PaTaO5 (C2/c) was studied in r2SCAN, where its volume equals 14.2 Å³/atom.
Within vdW-DF-cx, InSbTe4 (C2/m) is found to have a volume of 35.1 Å³/atom.
Within r2SCANh, Hg2CdTe2Se (P3m1) is found to have a volume of 33.0 Å³/atom.
Within r2SCAN, TlMn2S4 (P2/m) is found to have a volume of 22.7 Å³/atom.
NbVGeC (P6_3mc) was studied in r2SCAN, where its volume equals 13.1 Å³/atom.
Within r2SCAN+D4, α-Bi2O2(SeO3) is found to have a volume of 15.9 Å³/atom. Measurements on it find a volume of 15.91 Å³/atom (293 K, diffraction).
Within r2SCAN, Na2MgTl (F-43m) is found to have a volume of 25.5 Å³/atom.
Within r2SCAN+D4, FeOCl-type TiNBr is found to have a volume of 18.4 Å³/atom. Experimentally, it has a volume of 18.26 Å³/atom (diffraction).
Within HSE06+D3, Ho2CCl2 (R-3m) is found to have a volume of 20.5 Å³/atom.
Within r2SCAN+rVV10, Sr2CuGeSi2 (Fmmm) is found to have a volume of 22.7 Å³/atom.
Within HSE06, Sn2O3 (R-3) is found to have a volume of 18.8 Å³/atom.
Within r2SCAN+rVV10, NaPdPS4 (I4/mcm) is found to have a volume of 22.9 Å³/atom. Experiment gives it a volume of 23.33 Å³/atom (diffraction).